Calculations on In2AgKTe4 (I-4, no. 82) with LDA (remark: doubtful: it includes the strain energy of another functional's geometry) yield a formation energy of -0.30 eV/atom.
Calculations on ferroelectric rubidium dihydrogen orthophosphate with PBE+D3(BJ) (remark: doubtful: it includes the strain energy of another functional's geometry) yield a formation energy of -1.91 eV/atom. Experimentally, RbH2PO4 (I-42d) has a formation enthalpy of -1569.7 kJ/mol, or -2.0336 eV/atom (298 K).
Calculations on AlGaInP3 (P3m1, no. 156) with SevenNet-l3i5 (machine-learned potential) yield a formation energy of -0.41 eV/atom.
Calculations on CdPbBr4 (P2/m, no. 10) with rev-vdW-DF2 yield a formation energy of -1.10 eV/atom.
Calculations on AlB5N3P3 (Amm2, no. 38) with PBE (remark: doubtful: it includes the strain energy of another functional's geometry) yield a formation energy of -0.13 eV/atom.
Calculations on diindium monoxide (In2O) (Pn-3m, no. 224) with PBE yield a formation energy of -0.30 eV/atom.
With PET-MAD-S 1.6 (machine-learned potential), we obtain for Al2GaBAs4 (P3m1, no. 156) a formation energy of -0.28 eV/atom.
Calculations on NbCuNa2O4 (P-6m2, no. 187) with PBEsol (remark: doubtful: it includes the strain energy of another functional's geometry) yield a formation energy of -1.61 eV/atom.
With MS2, we obtain for Hf4Bi2LiNaO12 (Pm, no. 6) (remark: doubtful: it includes the strain energy of another functional's geometry) a formation energy of -2.66 eV/atom.
Calculations on Pd2RuCo2Si5 (P4mm, no. 99) with LDA (remark: doubtful: it includes the strain energy of another functional's geometry) yield a formation energy of -0.45 eV/atom.
Calculations on Au2Cl3 (R-3c, no. 167) with AM05 (remark: doubtful: it includes the strain energy of another functional's geometry) yield a formation energy of 0.08 eV/atom.
Calculations on Sn2YCsO6 (P4/mmm, no. 123) with PBE yield a formation energy of -1.94 eV/atom.
Calculations on Al2B4N5Sb (Amm2, no. 38) with revPBE (remark: doubtful: it includes the strain energy of another functional's geometry) yield a formation energy of -0.23 eV/atom.
Calculations on Ru2PbBaO6 (Imm2, no. 44) with LDA (remark: doubtful: it includes the strain energy of another functional's geometry) yield a formation energy of -1.66 eV/atom.
With r2SCAN+rVV10, we obtain for 21R-carborundum (R3m, no. 160) (remark: doubtful: it includes the strain energy of another functional's geometry) a formation energy of -0.36 eV/atom. Experiment gives SiC (F-43m) a formation enthalpy of -73.1 kJ/mol, or -0.379 eV per atom (give or take 0.033, at 298 K).
Calculations on MoZrN2 (P-3m1, no. 164) with revTPSS (remark: doubtful: it includes the strain energy of another functional's geometry) yield a formation energy of -0.89 eV/atom.